DFT results

Crystal	Symmetry	System	Method	Remark	Result	experimental value
Fe2As	P4/nmm	-	BEEF-vdW	-	lattice constant a 3.785 Å; c-axis lattice parameter 5.745 Å	a = 3.634, c = 5.985 Å (Cu2Sb type)
orthorhombic Sr2Co2O5	#46	-	r2SCANh	-	spin moment at the Co site 2.85 μ_B; spin moment at the O site 0.30 μ_B	ordered moment 3.12 μB (for Co, give or take 0.13, the larger of two, on the octahedral site, at 10 K, by neutron diffraction, on a powder)
orthorhombic BaFe2Se3	#62	-	optB86b-vdW	in its own antiferromagnetic order	magnetization M 0.0 μB per atom	-
cubic AlV4S8	#216	-	rev-vdW-DF2	-	volume per atom 17 Å³ per atom	-
B2 RuAl	#221	-	HSE06	-	ΔH_f -0.8 eV atom⁻¹	formation enthalpy -124 kJ/mol, or -0.643 eV per atom (give or take 0.017, by direct synthesis calorimetry)
orthorhombic TlPbI3	#63	structure relaxed with r2SCAN+rVV10	HSE06 with spin-orbit coupling	-	calculated electronic band gap 2.0 eV	band gap 2.17 eV (single crystal, UV-vis-IR absorption spectroscopy)
monoclinic CsBa2SnS4Cl	#14	-	HSE06+D3	-	calculated direct gap E_g^dir 3.88 eV	-
BaMgF4	Cmc21	-	r2SCANh	-	ΔH_f -4.1 eV atom⁻¹	-
orthorhombic Na2W2O7	#64	-	HSEsol	-	lattice constant a 7.175 Å; cell parameter along the b axis 11.839 Å; c-axis lattice parameter 14.711 Å	a = 7.216, b = 11.899, c = 14.716 Å (diffraction, on the paper's own axes)
RhAs3	Im-3	-	revPBE	-	isotropic shear modulus 71.0 GPa; E_iso 176 GPa; effective isotropic Poisson ratio 0.236; stiffness matrix element C11 212 GPa; stiffness matrix element C12 60.1 GPa; stiffness matrix element C13 60.1 GPa	-
MnPS3	C2/m	-	optB88-vdW	-	ΔH_f -0.4 eV atom⁻¹	-
monoclinic Ti3O5(OH)2	#12	-	vdW-DF3-opt2	-	volume per atom 12 Å³ per atom	volume 11.31 Å³/atom (300 K, diffraction)